Ti2Ta2N3 [I4/mmm, no. 139] | HSE06 | calculated band gap: 0.0 eV
BaCuSnSb [Cmcm] | HSE06 | volume: 28 Å³/atom
Na2AgAuSe2 [P-6m2, no. 187] | TM | formation energy: -0.5 eV/atom
calcium zirconium trioxide [R3c, no. 161] | PBEsol (remark: doubtful) | hole mass (harmonic mean over directions): 2.030 m_e
Mg2ZrRh4Ge [P4/mmm, no. 123] | rVV10 | density of states within about 0.2 eV of the Fermi level: 0.288 states/eV per atom
MgScPt [P21/m] | HSE06 | density of states within about 0.4 eV of the Fermi level: 0.455 states/eV per atom
Cd2Sn2As2BiSb [C2, no. 5] | r2SCAN | highest zone-centre vibration of the computed cell: 201.7 cm⁻¹ | energy of mixing from CdSnAsSb and CdSnAsBi in the I212121 structure: 0.638 meV/atom
Ti2PtNiGe2 [R3m, no. 160] | SevenNet-l3i5 (machine-learned potential) | volume: 16 Å³/atom
MgAg2SiS4 [Pmn21] | r2SCAN | static dielectric constant: 8
CaZnP [C2/m, no. 12], +1% uniaxial strain along [010] | HSE12s | volume: 22 Å³/atom
KRhTe2 [P-3m1, no. 164] | revM06 | calculated smallest direct gap: 2.877 eV
cubic perovskite strontium ferrate(IV), +4.5% uniaxial strain along [001], other dimensions held | TM | magnetic moment: 0.7 μB/atom [expt.: unstrained SrFeO3 (Pm-3m): saturation moment per atom = 0.7 μB (in a saturating field, 4 K, pulsed-field magnetization along [111])]
Ba2OsBiO6 [R-3, no. 148], -0.75% uniaxial strain along [1-100] | B3LYP (remark: not the ground state) | largest spin moment on one atom: 1.687 μB
BiAuTe2 [R-3m, no. 166] | PET-OMat-S (machine-learned potential) | bulk modulus: 35 GPa
wurtzite MgSe [P63mc], -1.2% biaxial strain in the (10-10) plane | RS-DDH | calculated smallest direct gap: 4.117 eV [expt.: unstrained MgSe (zinc blende, F-43m): band gap = 4.05 eV (300 K)]
SrPbCdO2Br2 [Cm] | PBEsol (remark: without LO-TO splitting) | highest zone-center phonon: 514 cm-1
magnesium hexafluorostannate [C2/m, no. 12] | PBEsol | formation energy: -2.9 eV/atom
ordered ZnS0.5Se0.25Te0.25 [Amm2, no. 38] | PBEsol+D3(BJ) | lowest optical phonon at the zone centre (negative if imaginary): 38.62 cm⁻¹
ScZrTaO6 [P42nm], -1.2% biaxial strain in the (001) plane | r2SCAN+rVV10 | energy relative to the unstrained cell: 4.098 meV/atom | mean in-plane stress, positive in tension: -4.580 GPa
Fe3CuNi2Ge2 [Fmmm, no. 69] | r2SCAN | calculated band gap: 0.0 eV
Sr2IrRuFe2Si4 [C222, no. 21] | HSEsol | magnetic moment: 0.3 μB/atom
tribarium tungstate [C2/m, no. 12] | mTASK | hole mass (harmonic mean over directions): 1.859 m_e
SnSi4O9 [C2] | AM05 | mean electronic relative permittivity: 3.465 | long-wavelength refractive index (mean over directions): 1.861
ordered Sn0.2Si0.8C [R3m, no. 160] | r2SCAN | lattice constant a: 3.179 Å | lattice constant c: 39.16 Å | density: 4.232 g/cm³ | mean distance to the nearest neighbour: 1.897 Å